Computed values

With GGA-PBEsol, we obtain for LuSc2S4 [C2/m] a density of states within about 0.4 eV of the Fermi level of 0.285 states/eV per atom, a shear modulus (Hill average) of 48.60 GPa, a Young's modulus (Hill average) of 117.7 GPa, a highest zone-centre vibration of the computed cell of 350.3 cm⁻¹, an energy of mixing from Sc3S4 and Lu3S4 in the C2/m structure of -0.287 meV/atom and a Poisson's ratio (Hill average) of 0.211.

Calculations on BaHfP2 [C2/m] with GGA-PBEsol yield a density of states within about 0.4 eV of the Fermi level of 0.222 states/eV per atom.

Calculations on Sc2Co4BCSi2 [Amm2] with r²SCAN+rVV10 yield a density of states within about 0.4 eV of the Fermi level of 0.417 states/eV per atom and an energy of mixing from ScCo2BSi and ScCo2CSi in the I4mm structure of -6.055 meV/atom.

Experiment gives FePt (P4/mmm) an ordered moment of 2.8 μB (for Fe). Calculations on FePt [Pmma] with r²SCAN yield a density of states within about 0.4 eV of the Fermi level of 0.709 states/eV per atom and a largest spin moment on one atom of 3.254 μB.

Calculations on NbZr5C6 [P-3m1] with r²SCAN yield a density of states within about 0.4 eV of the Fermi level of 0.205 states/eV per atom.

With GGA-PBEsol, we obtain for AgAlTe2 [Pmn2_1] a density of states within about 0.4 eV of the Fermi level of 0.066 states/eV per atom.

With AM05, we obtain for ZrTiNi6 [Cmmm] a density of states within about 0.4 eV of the Fermi level of 0.970 states/eV per atom.

With r²SCAN, we obtain for LaCu2ZnHg [F222] a density of states within about 0.4 eV of the Fermi level of 0.583 states/eV per atom and a highest zone-centre vibration of the computed cell of 211.1 cm⁻¹.

Calculations on FePd2Cu [Fmmm] with GGA-PBEsol yield a density of states within about 0.4 eV of the Fermi level of 0.580 states/eV per atom, a spin polarisation near the Fermi level of -50.38 % and a largest spin moment on one atom of 3.203 μB.

Calculations on Zr2Pt2S2Te5Se [Cm] with r²SCAN+D3(BJ) yield a density of states within about 0.4 eV of the Fermi level of 0.234 states/eV per atom and an energy of mixing from ZrPtSSe3 and ZrPtSTe3 in the Pm structure of 23.84 meV/atom.

With HSE, we obtain for AuAgSn4 [P4/mmm] a density of states within about 0.4 eV of the Fermi level of 0.407 states/eV per atom.

Calculations on Ga3N2As [P3m1] (+1% biaxial strain parallel to (10-10)) with AM05 yield a density of states within about 0.4 eV of the Fermi level of 0.101 states/eV per atom.

With GGA-PBEsol, we obtain for Co8B3C [P422] a density of states within about 0.4 eV of the Fermi level of 1.041 states/eV per atom, a spin polarisation near the Fermi level of -46.37 % and a largest spin moment on one atom of 0.923 μB.

Calculations on IrAlO4 [I4_1md] with r²SCAN+D3(BJ)-ATM+SOC yield a density of states within about 0.4 eV of the Fermi level of 0.290 states/eV per atom.

Calculations on YPt3P [P4mm] with TM yield a density of states within about 0.4 eV of the Fermi level of 0.480 states/eV per atom.

Calculations on Ti2NbPd [Cmmm] with r²SCAN+rVV10 yield a density of states within about 0.4 eV of the Fermi level of 0.931 states/eV per atom.